Calculated properties

Crystal	Space group	System	expt.	Method	Result
InHOSe	P21/m	-	-	DFT (PBEsol)	min. optical phonon freq. at Γ (imag. as negative) 58.90 cm^-1
Mg<sub>2</sub>Cd<sub>2</sub>HgSeTe<sub>4</sub>	Cm	(010) plane strained biaxially by -3%	-	SCAN+rVV10	computed lowest direct band-gap energy E<sub>dir</sub> 1.002 eV
TiPt<sub>4</sub>	I4/m	-	-	r2SCAN+rVV10	density of states within about 0.4 eV of the Fermi energy 1.054 states/eV per atom
TiPdGe	P-62m	-	a = 6.603, c = 3.7 Å (293 K, diffraction)	r2SCAN meta-GGA	cell parameter a 6.594 angstrom; c-axis lattice parameter 3.716 angstrom; volumetric mass density 8.080 g cm⁻³; mean NN distance 2.562 angstrom